DFT results

| Formula | Space group | System | Theory | Remark | Calculated smallest direct gap [eV] | observed |
|---|---|---|---|---|---|---|
| K4H3F | I4/mmm | (100)-oriented surface, 5.5 Å film | r2SCAN meta-GGA | - | 3.742 | - |
| Ga3NPAs | Imm2 | (010)-oriented surface, 3.7 Å film | HSEsol | - | 1.350 | - |
| Ga5PAs4 | I-4m2 | (100)-oriented surface, 4.0 Å film | r2SCAN meta-GGA | - | 1.873 | bulk Ga5PAs4 (alloy, F-43m): band gap 1.62 eV (300 K) |
| InAlS2 | C2/m | (110)-oriented surface, 10.1 Å film | HSE06 hybrid DFT | - | 0.922 | - |
| Ga2AlN3 | C2221 | (110) surface, 12.7 Å film | HSE06 hybrid DFT | - | 0.918 | Ga2AlN3 (alloy, P63mc): band gap 4.09 eV (film, photoluminescence peak) |
| CdZnO2 | Cmc21 | (010) surface, 6.3 Å film | HSEsol | - | 1.598 | - |
| Y2Sc2AlN5 | C2/m | - | HISS | - | 2.844 | - |
| Cs2TiBr5I | I4mm | (100)-oriented surface, 7.7 Å film | HSE06 hybrid DFT | - | 2.612 | - |
| Y2NiZnO6 | R-3 | (11-20)-oriented surface, 5.4 Å film | HSE06 hybrid DFT | - | 2.127 | - |
| Y2GeCl2 | R-3m | sheet, 1 layer | DFT-LDA | doubtful: the gap is so narrow that the bands may be crossed or inverted | 0.489 | - |
| SnPt2S2Se4 | C2/m | - | HSE06+D3 | - | 1.724 | - |
| NaPSe3 | C2/m | (010)-oriented surface, 7.7 Å film | HSE06 hybrid DFT | - | 2.234 | - |
| KTlO2 | R-3m | (11-20) surface, 8.6 Å film | HISS | - | 3.285 | - |
| Mo5S3Se7 | Cm | atomically thin sheet, 2 layers | HISS+SOC | - | 1.800 | - |
| InAlSe2 | R3m | (11-20)-oriented surface, 5.6 Å film | DFT (PBEsol) | - | 0.947 | - |
| Hf2FePtSb2 | I-42d | - | r2SCAN meta-GGA | - | 1.358 | - |
| Ca2BN2F | Pnma | (001)-oriented surface, 5.0 Å film | r2SCAN meta-GGA | - | 1.377 | - |
| ScBiS3 | P21/m | (100)-oriented surface, 6.1 Å film | BEEF-vdW | - | 1.876 | - |
| CdZn3Te4 | R3m | (11-20)-oriented surface, 10.9 Å film | HLE16 | - | 2.368 | - |
| RbSb2Se4 | P-1 | (110)-oriented surface, 10.6 Å film | r2SCAN meta-GGA | - | 1.577 | - |
| GaAl2As3 | Pmn21 | (100)-oriented surface, 12.1 Å film | DFT (PBEsol) | - | 1.200 | - |
| CdGePAs | Cc | (010)-oriented surface, 4.1 Å film | HSE06 hybrid DFT | - | 1.706 | - |
| NbCoCuIn | F-43m | - | HISS+SOC | - | 1.094 | - |
| RbY2TlS4 | P-6m2 | (11-20)-oriented surface, 4.0 Å film | HISS | - | 4.094 | - |